DFT results

At the PET-OMAD-S (machine-learned potential) level, ScAu2Ga in Fm-3m shows a cell volume per atom of 17.3 A^3/atom.

When YVO4 (I41/amd) is measured, the volume is 13.28 Å³/atom (diffraction). At the optB88-vdW level, YVO4 in I4_1/amd shows a cell volume per atom of 13.5 A^3/atom.

Experimentally, NiWO4 (P2/c) has a volume of 10.65 Å³/atom (diffraction). According to r2SCAN+rVV10, NiWO4 in P2/c (remark: not the ground state) has a cell volume per atom of 10.5 A^3/atom.

At the r²SCAN level, LaCo2SiAs in I4mm shows a cell volume per atom of 16.6 A^3/atom.

According to GFN1-xTB (tight binding), Pb4SSe2Te in R3m (at 4 GPa) has a cell volume per atom of 25.2 A^3/atom.

According to MACE-MPA-0 (machine-learned potential), Zr2FeRh in P4/mmm has a cell volume per atom of 16.9 A^3/atom.

In the lab, Na2NiO2 (Cmc21) shows a volume of 11.84 Å³/atom (diffraction). According to CHGNet 0.3.0 (machine-learned potential), Na2NiO2 in P-3m1 (remark: doubtful: it relaxed to a cell whose proportions differ from the given one's by over 8%) has a cell volume per atom of 18.1 A^3/atom.

At the r2SCAN+SOC level, Pb3SnS4 in C2/m shows a cell volume per atom of 25.9 A^3/atom.

In the lab, unstrained BiNbO4 (P-1) shows a volume of 13.55 Å³/atom (diffraction). According to rVV10, BiNbO4 in Cmc21 (+2.25% uniaxial strain along [010]) has a cell volume per atom of 14.4 A^3/atom.

Experimentally, Ca3SnO (Pm-3m) has a volume of 22.59 Å³/atom (diffraction). At the HSE06 level, antiperovskite Ca3SnO shows a cell volume per atom of 22.5 A^3/atom.

At the HSE06 level, HfVZnGa in F222 shows a cell volume per atom of 15.9 A^3/atom.

According to HSE06, WAs2 in C2/m (+1% uniaxial strain along [010]) has a cell volume per atom of 16.8 A^3/atom.